Computed values

| Crystal | Space group | System | measured | Method | Remark | Result |
|---|---|---|---|---|---|---|
| AlMoW4 | C2/m | - | - | SevenNet-0 (machine-learned potential) | - | bulk modulus 276 GPa |
| S7SeSn3Zr | Pm | freestanding sheet, 2 layers | - | HISS | - | calculated smallest valence-to-conduction band gap at the same k-point 2.026 eV; harmonic mean of the directional hole effective masses 0.334 m0 |
| AlCoNiPt | R3m | - | - | v2-sregTM | - | D(E) averaged from about 0.2 eV below to about 0.2 eV above E_F 0.723 states/eV per atom; average Fermi velocity 3.594 10⁵ m/s; spin polarisation of the electronic states near the Fermi level -19.66 %; maximum spin magnetic moment on a single atom 1.336 Bohr magnetons |
| AlAs3In4P2(010) surface | Cm | 8.4 Å film | - | hybrid DFT (HSE06) | - | calculated band gap E_g 1.87 eV |
| IrAuSn4 | P4/mmm | (101) surface, 11.3 Å film | - | HISS | doubtful: it includes the strain energy of another functional's geometry | γ_surf 0.61 J/m² |
| BrISc | P21/m | - | - | r2SCAN+D3(BJ) | - | unit-cell parameter a 6.685 Å; b 3.897 Å; unit-cell edge length c 6.887 Å; mass per unit volume 4.661 g cm⁻³; avg. NN distance r_NN 2.778 Å; average distance from Sc to its 6 nearest neighbors 2.827 Å |
| USb | Pm-3m | - | - | DFT-PBEsol | - | magnetization M 1.41 μ_B/atom |
| Pb7S5Se2 | C2/m | - | - | DFT (r2SCAN) | - | unit-cell parameter a 7.385 Å; b 4.266 Å; unit-cell edge length c 24.50 Å |
| Ag2AuIn(100) surface | I-4m2 | 4.2 Å film | - | hybrid DFT (HSE06) | doubtful: it includes the strain energy of another functional's geometry | γ_surf 0.76 J/m² |
| tetragonal double perovskite AgAuCl6Cs2 | - | - | volume 29.98 Å³/atom (diffraction) | MACE-MPA-0 (machine-learned potential) | - | mean atomic volume 31.7 A^3/atom |
| GaIn5Se5Te | P3m1 | H_i⁰, 36-atom cell | - | r2SCAN+D3(BJ) | - | max. displacement of host atoms 0.331 Å |
| Co6IrNi5 | Cmmm | - | - | HSE12s | doubtful: the cells may be in different spin or electronic states, so their differences needn't come from the stated change | D(E) averaged from about 0.4 eV below to about 0.4 eV above E_F 0.347 states/eV per atom; spin polarisation of the electronic states near the Fermi level -42.91 %; maximum spin magnetic moment on a single atom 2.372 Bohr magnetons |
| CuLa3(100) surface | Imm2 | 5.4 Å film | - | HISS | doubtful | D(E) averaged from about 0.2 eV below to about 0.2 eV above E_F 1.003 states/eV per atom |
| AsCoNb4(101) surface | P4/mcc | 5.9 Å film | - | r2SCAN+rVV10 | - | D(E) averaged from about 0.2 eV below to about 0.2 eV above E_F 0.837 states/eV per atom |
| Co4Fe3Ni4Pd4Pt5 | I4mm | - | - | DFT-PBEsol | - | magnetization M 1.00 μ_B/atom |
| Ga2In2S3Se | Cm | - | - | PET-MAD-S 1.6+D3(BJ) (machine-learned potential) | - | bulk modulus 34 GPa |
| Cu3La4Ru | Pmm2 | - | - | SG4 | - | formation energy from the elements -0.13 eV/atom |
| Sr2TeH2 | I4/mmm | - | - | DFT (r2SCAN) | - | harmonic mean of the directional hole effective masses 0.645 m0 |
| CdPb2STe2(11-20) surface | P-3m1 | 13.0 Å film | - | r2SCAN+rVV10 | doubtful: the cells may differ in a second way, such as a distortion that only some of them made, so their differences needn't come from the stated change | calculated smallest valence-to-conduction band gap at the same k-point 1.327 eV |
| Hf2ZrCo9 | C2/m | neutral Hf vacancy, 36-atom cell, from the pure elements | - | MACE-MPA-0 (machine-learned potential) | - | E_form 3.45 eV |
| V4InC2Sb | P-6m2 | W substituting for V (site 2 of 2), 1 in 16 | - | r2SCAN-L | - | D(E) averaged from about 0.4 eV below to about 0.4 eV above E_F 0.791 states/eV per atom |
| PbSe5Sn4(100) surface | C2/m | 12.2 Å film | - | LAK | doubtful: it includes the strain energy of another functional's geometry | γ_surf -0.01 J/m² |
| Y8CSe3S4 | R-3m | neutral Se vacancy, 32-atom cell | - | MS-B86bl | - | D(E) averaged from about 0.4 eV below to about 0.4 eV above E_F 0.352 states/eV per atom |
| GaIn3Se3Te | Pm | - | - | DFT (LDA) | doubtful: it includes the strain energy of another functional's geometry | In3GaSe4–In3GaTe4 mixing energy (R3m endmembers as reference) 16.77 meV atom⁻¹ |